DFT results

When Sn2SSe (P4/mmm) (-0.8% uniaxial strain along [100]) is calculated with WC, the V/N is 26 Å^3/atom.

We ran DFT (r2SCAN) on rock-salt MgSe (Fm-3m) (+0.75% uniaxial strain along [110]) and found that its V/N is 21 Å^3/atom.

We ran DFT-PBEsol on Ni₃Zn₃GaSb (Amm2) (at 12 gigapascals) and found that its V/N is 12 Å^3/atom.

We ran PET-OMat-S (machine-learned potential) on delafossite CuScO2 (R-3m) and found that its V/N is 13 Å^3/atom. In experiments on it, the volume is 12.75 Å³/atom (diffraction).

When CuSnAl₄O₈ (C2/m) is calculated with DFT-PBEsol, the V/N is 10 Å^3/atom.

We ran SevenNet-0 (machine-learned potential) on CdSiCS (P3m1) (-1% uniaxial strain along [0001]) and found that its V/N is 16 Å^3/atom.

We ran DFT-PBEsol on TiTaNbRu3 (Pmm2) (at 2 GPa) and found that its V/N is 15 Å^3/atom.

We ran SevenNet-0 (machine-learned potential) on ScVMnOs (F4̄3m) and found that its V/N is 15 Å^3/atom.

We ran PET-MAD-S 1.6+D3(BJ) (machine-learned potential) on LiBiNF (R3m) and found that its V/N is 14 Å^3/atom.

We ran MACE-MPA-0 (machine-learned potential) on ordered Mg₀.₅Zn₀.₅O (Cm) (under biaxial strain of +2% in the (010) plane) and found that its V/N is 13 Å^3/atom.

We ran rVV10 on tetragonal FeS and found that its V/N is 16 Å^3/atom. As measured, FeS (P4/nmm) has a volume of 17.03 Å³/atom (298 K, diffraction).

We ran DFT (r2SCAN) on AlB2-type NbB₂ and found that its V/N is 9 Å^3/atom.